Computed values

LDA run on BiSbSe2Te (#160) (remark: doubtful: it includes the strain energy of another functional's geometry) finished: enthalpy of formation = -0.25 eV atom⁻¹
GGA-PBEsol run on Nb2CSn MAX phase finished: enthalpy of formation = -0.54 eV atom⁻¹
GGA-PBEsol run on ordered InCl0.75Br0.25 (#123) finished: enthalpy of formation = -0.74 eV atom⁻¹
GGA-PBEsol run on cubic TiSrO3 finished: enthalpy of formation = -3.26 eV atom⁻¹; vs expt.: formation enthalpy -1653 kJ/mol (perovskite, galvanic cell measurements)
MS2 run on GeSb2Se2Te2 (#119) (remark: doubtful: it includes the strain energy of another functional's geometry) finished: enthalpy of formation = -0.06 eV atom⁻¹
LDA run on CdSnO2 (Pm) (remark: doubtful: it includes the strain energy of another functional's geometry) finished: enthalpy of formation = -1.17 eV atom⁻¹
rVV10 run on ordered ZrS0.5Se0.75Te0.75 (#156) finished: enthalpy of formation = -1.09 eV atom⁻¹
GGA-PBEsol run on SiZr3O8 (#115) (remark: doubtful: it includes the strain energy of another functional's geometry) finished: enthalpy of formation = -3.06 eV atom⁻¹
GGA-PBEsol run on CSi2 (#44) (remark: doubtful: it includes the strain energy of another functional's geometry) finished: enthalpy of formation = 0.07 eV atom⁻¹
PW91 run on InGaAsSb (Pmm2) (remark: doubtful: it includes the strain energy of another functional's geometry) finished: enthalpy of formation = -0.19 eV atom⁻¹
MACE-MPA-0 (machine-learned potential) run on VCuSSe (#25) finished: enthalpy of formation = -0.45 eV atom⁻¹
GGA-PBEsol run on ZnSiS3, sheet finished: enthalpy of formation = -0.46 eV atom⁻¹